Benchmark for B2 YZn (Pm-3m)

C11: calculated: SevenNet-0 (machine-learned potential) 88.19 GPa; r2SCAN 101 GPa; PET-OMat-S (machine-learned potential) 88.37 GPa; rev-vdW-DF2 93.05 GPa; MACE-MPA-0 (machine-learned potential) 83.08 GPa; PET-MAD-S 1.6 (machine-learned potential) 100.1 GPa; LDA 102.5 GPa; optB88-vdW 92.21 GPa; WC 97.91 GPa; PET-OMAD-S (machine-learned potential) 83.12 GPa; CHGNet 0.3.0 (machine-learned potential) 65.29 GPa; PBE 89.88 GPa; PBEsol 95.75 GPa | experiment: 99.7 GPa (single crystal, single-crystal measurement); 94 GPa
Melting point: calculated: PBEsol 1297 K | experiment: 1378 K
C12: calculated: LDA 57.62 GPa; WC 52.41 GPa; r2SCAN 48.07 GPa; PET-OMAD-S (machine-learned potential) 47.38 GPa; PBE 45.67 GPa; MACE-MPA-0 (machine-learned potential) 43.72 GPa; PET-OMat-S (machine-learned potential) 38.56 GPa; rev-vdW-DF2 47.67 GPa; SevenNet-0 (machine-learned potential) 46.88 GPa; PBEsol 51.5 GPa; CHGNet 0.3.0 (machine-learned potential) 48.48 GPa; optB88-vdW 47.33 GPa; PET-MAD-S 1.6 (machine-learned potential) 45.48 GPa | experiment: 46.5 GPa (single crystal, single-crystal measurement)
C44: calculated: PET-MAD-S 1.6 (machine-learned potential) 38.46 GPa; PET-OMat-S (machine-learned potential) 39.3 GPa; MACE-MPA-0 (machine-learned potential) 42.48 GPa; LDA 48.11 GPa; r2SCAN 50.1 GPa; optB88-vdW 41.41 GPa; PBEsol 47.06 GPa; PBE 43.55 GPa; CHGNet 0.3.0 (machine-learned potential) 11.63 GPa; WC 46.9 GPa; PET-OMAD-S (machine-learned potential) 43.17 GPa; rev-vdW-DF2 43.55 GPa; SevenNet-0 (machine-learned potential) 20.06 GPa | experiment: 47.3 GPa (single crystal, single-crystal measurement)
Volume: calculated: rVV10 23.03 Å³/atom; PW91 22.69 Å³/atom; optB88-vdW 22.74 Å³/atom; BLYP 23.62 Å³/atom; r2SCAN 22.64 Å³/atom; PET-OMat-S (machine-learned potential) 22.92 Å³/atom; RPBE 23.75 Å³/atom; optB86b-vdW 22.24 Å³/atom; SevenNet-l3i5 (machine-learned potential) 23 Å³/atom; PBEsol 21.81 Å³/atom; WC 21.75 Å³/atom; LDA 20.91 Å³/atom; AM05 21.89 Å³/atom; PBE 22.9 Å³/atom | experiment: 22.56 Å³/atom (diffraction); 22.90 Å³/atom (diffraction)
Bulk modulus: calculated: SevenNet-0 (machine-learned potential) 60.65 GPa; PET-OMAD-S (machine-learned potential) 59.29 GPa; rev-vdW-DF2 63.1 GPa; optB88-vdW 62.29 GPa; PET-OMat-S (machine-learned potential) 55.16 GPa; CHGNet 0.3.0 (machine-learned potential) 54.09 GPa; WC 67.58 GPa; LDA 71.54 GPa; MACE-MPA-0 (machine-learned potential) 56.84 GPa; PBE 60.26 GPa; PET-MAD-S 1.6 (machine-learned potential) 63.69 GPa; PBEsol 66.25 GPa; r2SCAN 65.76 GPa | experiment: 64.2 GPa (single crystal, from single-crystal elastic constants); 62 GPa